Simulation summary

compound & symmetry & case & experiment & functional & remark & result \\
\hline
monoclinic Ag$_{7}$Zn$_{3}$ & C2/m & under biaxial strain of -3% in the (001) plane, other dimensions fixed & - & PBEsol & - & calculated VBM–CBM gap 0.0 eV \\
orthorhombic ordered Sn$_{0.4}$Ge$_{0.3}$Si$_{0.3}$ & Imm2 & -4.5% equibiaxial strain in (001) & - & PBEsol & - & DOS within ~0.2 eV of E$_{F}$ 0.166 states/eV per atom; total energy per atom referenced to zero strain 35.35 meV atom⁻¹; half-trace of the in-plane stress tensor (compression negative) -4.627 GPa \\
In2B2As3Sb & Fmm2 & at 0.5 GPa & - & PBEsol & - & calculated VBM–CBM gap 0.0 eV \\
hexagonal Cu$_{3}$V & P6$_{3}$/mmc & - & - & SOGGA11 & not the ground state & calculated VBM–CBM gap 0.0 eV \\
Ga3PAs2 & C2/m & C2/m order with 50% unlike pairs & - & HISS & doubtful: it includes the strain energy of another functional's geometry & total energy minus that of the C2/m configuration in which 56% of pairs are unlike -5.843 meV atom⁻¹ \\
tetragonal N$_{5}$NiZr$_{4}$ & I4/m & - & - & r2SCAN+rVV10 & - & V/N 12 Å^3/atom \\
rhombohedral Be$_{2}$Cs$_{2}$F$_{8}$Sr & R$\bar{3}$m & - & - & HSE06 & - & calculated VBM–CBM gap 9.1 eV \\
tetragonal FeSc$_{2}$Sn$_{2}$Tl$_{4}$ & I4/mmm & - & - & AM05 & - & E$_{form}$ 0.0 eV atom⁻¹ \\
orthorhombic BiGa$_{3}$N$_{4}$ & Pmm2 & - & - & GFN1-xTB (tight binding) & - & V/N 14 Å^3/atom \\
orthorhombic ClLuSe & Pmmn & - & - & PET-OMat-S+D3(BJ) (machine-learned potential) & - & shear modulus (VRH average) 16.96 GPa; Hill-averaged Young's modulus 42.91 GPa; Poisson's ratio (Voigt–Reuss–Hill average) 0.265 \\
rhombohedral GaNTi$_{2}$ & R$\bar{3}$m & - & - & MACE-MPA-0 (machine-learned potential) & - & shear modulus (VRH average) 80.53 GPa; Hill-averaged Young's modulus 204.0 GPa; c$_{11}$ 277.8 GPa; c$_{12}$ 81.45 GPa; c$_{13}$ 82.78 GPa; c$_{33}$ 261.0 GPa \\
triclinic C$_{6}$H$_{6}$Ga$_{2}$F$_{2}$O$_{4}$ & P$\bar{1}$ & - & - & r2SCAN+D4 & without LO-TO splitting & top zone-centre optical mode 3523 cm^-1 \\
tetragonal Au$_{3}$NbZn$_{2}$ & P4/mmm & - & - & PET-OMat-S (machine-learned potential) & - & V/N 17 Å^3/atom \\
trigonal In$_{3}$N$_{2}$Sn$_{2}$Ti & P3m1 & - & - & RPA@r2SCAN & - & E$_{form}$ -0.1 eV atom⁻¹ \\
orthorhombic CoFeRhV & Pmmm & - & - & PBEsol & - & DOS within ~0.2 eV of E$_{F}$ 0.872 states/eV per atom; mean magnitude of the group velocity on the Fermi surface 3.303 10⁵ m/s; electron spin polarization in an energy window around E$_{F}$ -9.52 %; maximum site-projected spin moment 1.567 μ_B; uniaxial magnetocrystalline anisotropy constant K$_{u}$ (positive for easy axis) -0.246 MJ/m³; orbital magnetic moment of the most magnetic element 0.047 μ_B \\
monoclinic C$_{6}$H$_{14}$O$_{5}$ & C2 & at 6 GPa & - & PET-OMat-S+D3(BJ) (machine-learned potential) & without LO-TO splitting & top zone-centre optical mode 3079 cm^-1 \\
monoclinic Co$_{2}$NiRu & Cm & - & - & PBEsol & - & unit-cell edge length a 8.286 Å; length of lattice vector b 2.509 Å; c-axis length 4.344 Å; D$_{calc}$ 10.37 g/cm3; ⟨d$_{NN}$⟩ 2.469 Å; lattice parameter β (conventional cell) 100.1 ° \\
tetragonal ZnSnO$_{3}$ (zinc tin trioxide) & P4/mbm & - & - & MACE-MPA-0 (machine-learned potential) & - & c$_{11}$ 206.6 GPa; c$_{12}$ 138.1 GPa; c$_{13}$ 108.1 GPa; c$_{33}$ 421.7 GPa; c$_{44}$ -1013 GPa \\
trigonal Cl$_{6}$Mo & P$\bar{3}$1m & at 1 GPa & - & LDA & - & directionally averaged hole effective mass (harmonic mean) 1.946 m₀ \\
monoclinic ordered In$_{0.75}$Ga$_{0.25}$Te$_{0.25}$Se$_{0.75}$ & Pm & Pm atomic arrangement with 33% mixed pairs & - & r2SCAN+D3(BJ) & - & calculated VBM–CBM gap 0.4 eV \\
tetragonal CoCuNi$_{2}$Pd$_{4}$ & P4mm & +1% equibiaxial strain in (001) & - & SevenNet-0 (machine-learned potential) & - & total energy per atom referenced to zero strain 0.615 meV atom⁻¹; half-trace of the in-plane stress tensor (compression negative) 0.708 GPa \\
orthorhombic O$_{4}$SeTe & Pmmn & - & O4SeTe (P1): volume = 15.14 Å³/atom (diffraction) & MACE-MPA-0+D3(BJ) (machine-learned potential) & - & V/N 16 Å^3/atom \\
cubic IrV$_{2}$ & Fd$\bar{3}$m & in the Cr$_{2}$Ir lattice & - & HSE06 & - & DOS within ~0.2 eV of E$_{F}$ 0.338 states/eV per atom \\
Rb3K2AgSb2 & R-3m & - & - & PET-OMAD-S (machine-learned potential) & - & c$_{44}$ 3.92 GPa; Poisson's ratio (Voigt–Reuss–Hill average) 0.286; speed of sound (longitudinal, polycrystalline) 2.570 km s⁻¹; shear sound speed (polycrystalline) 1.407 km s⁻¹; Debye temperature (elastic) 138.8 K \\
InGaS3 & P61 & +2% biaxial strain in the (0001) plane, other dimensions held & - & r²SCAN & - & directionally averaged hole effective mass (harmonic mean) 2.048 m₀; total energy per atom referenced to zero strain 3.509 meV atom⁻¹; half-trace of the in-plane stress tensor (compression negative) 1.260 GPa \\
NbNi8 & I4/mmm & - & - & PBEsol & - & DOS within ~0.2 eV of E$_{F}$ 1.309 states/eV per atom; electron spin polarization in an energy window around E$_{F}$ -17.34 %; maximum site-projected spin moment 0.116 μ_B \\
rhombohedral O$_{12}$Sc$_{6}$W & R$\bar{3}$ & -1% strain applied along the [1$\bar{1}$00] axis & - & PBEsol & doubtful & electron effective mass 3.79 m₀ \\
tetragonal Ni$_{5}$PSn & P4/mmm & - & - & HSE06 & - & V/N 12 Å^3/atom \\
rhombohedral IrLiO$_{6}$Si$_{2}$ & R3 & - & - & vdW-DF2 & - & calculated smallest direct gap 2.974 eV \\
tetragonal NiO$_{2}$ (nickel(IV) oxide) & P4$_{2}$/mnm & - & - & rVV10 & - & V/N 9 Å^3/atom \\
hexagonal GeY & P6$_{3}$/mmc & starting prototype: wurtzite & - & vdW-DF3-opt1 & - & V/N 31 Å^3/atom \\
orthorhombic MgMn$_{3}$Ni$_{3}$Y$_{5}$ & Imm2 & - & - & PBEsol & - & total magnetic moment per atom 0.8 Bohr magnetons per atom \\